First-principles data

[HSEsol] In4AlPSb4 in R3m: mean atomic volume = 31 A^3/atom
[PET-OMAD-S (machine-learned potential)] InSc5N6 in P-3m1: mean atomic volume = 11 A^3/atom
[vdW-DF-cx] AgInTe2 in R3m: mean atomic volume = 34 A^3/atom [measured: AgInTe2 (I-42d): volume = 33.02 Å³/atom (diffraction)]
[DFT-PBEsol] CuLuSrSe3 in Cmcm: mean atomic volume = 23 A^3/atom
[PET-OMat-S (machine-learned potential)] CuRuNb2 in Fm-3m: mean atomic volume = 16 A^3/atom
[DFT-PBEsol] ZnLaGe3 in I-4m2: mean atomic volume = 21 A^3/atom
[DFT-r2SCAN] BaWAs3 in C2/m: mean atomic volume = 29 A^3/atom
[DFT (LDA)] Cu2MgSiS4 in I-42m: mean atomic volume = 18 A^3/atom [measured: Cu2MgSiS4 (Pmn21): volume = 18.83 Å³/atom (293 K, diffraction)]
[HSE12s] Rb2MoO2S2 in C2/c: mean atomic volume = 27 A^3/atom
[DFT-PBEsol] AgBS2 in I-42d: mean atomic volume = 16 A^3/atom
[MACE-MPA-0 (machine-learned potential)] ScKSeTe in R3m: mean atomic volume = 30 A^3/atom
[BLYP] CsK2InCl6 in R-3: mean atomic volume = 38 A^3/atom
[HSE12s] Al5TaTi2 in Pmmm: mean atomic volume = 16 A^3/atom
[PBE0] PdRb2Se2 in Immm: mean atomic volume = 30 A^3/atom
[HSEsol] CuLuSe2 in P3m1: mean atomic volume = 26 A^3/atom
[DFT-r2SCAN] ZrPd2O6 in P-31m, -1% uniaxial strain along [1-100]: mean atomic volume = 11 A^3/atom
[r2SCAN+rVV10] stannite-type InMn2CuSe4: mean atomic volume = 24 A^3/atom
[DFT-r2SCAN] ZnSrSi3 in I4mm: mean atomic volume = 19 A^3/atom
[DFT (LDA)] CaLi2OS in P4/mmm: mean atomic volume = 14 A^3/atom
[MS1] calcium scandate (CaSc2O4) in Fd-3m: mean atomic volume = 14 A^3/atom [measured: CaSc2O4 (Pnma): volume = 11.80 Å³/atom (diffraction)]
[revTPSS] TaFeIrAl in F-43m: mean atomic volume = 14 A^3/atom
[r2SCAN+rVV10] Pb3CdSnS5 in R3m, +0.5% uniaxial strain along [0001]: mean atomic volume = 25 A^3/atom
[r2SCAN+rVV10] SrCuAs in P63/mmc: mean atomic volume = 22 A^3/atom
[DFT-r2SCAN] RhBa4AsBrCl in P2/m, +1% strain applied along the [010] axis: mean atomic volume = 36 A^3/atom
[PET-OMat-S (machine-learned potential)] SnCo2Sc in Fm-3m, under an applied pressure of 15 GPa: mean atomic volume = 14 A^3/atom [measured: SnCo2Sc (Fm-3m) at ambient pressure: volume = 14.81 Å³/atom (diffraction)]
[HISS] TaRh2Ga in I4/mmm: mean atomic volume = 14 A^3/atom
[r2SCAN+D4] BSiPN4 in R3, +1.5% biaxial strain in the (10-10) plane: mean atomic volume = 12 A^3/atom
[DFT-HSE06] RuN2 in Pnnm, +3% uniaxial strain along [001]: mean atomic volume = 9 A^3/atom
[r2SCAN+D3(BJ)-ATM] Ga3MgBa in F222: mean atomic volume = 23 A^3/atom
[r2SCAN+D3(BJ)] InBa2O3Cl in P4/nmm: mean atomic volume = 19 A^3/atom
[DFT-HSE06] zirconium nitride (ZrN) in P-62m: mean atomic volume = 13 A^3/atom [measured: ZrN (Fm-3m): volume = 11.99 Å³/atom (diffraction)]
[optB88-vdW] ScInRb2S4 in P-3m1: mean atomic volume = 25 A^3/atom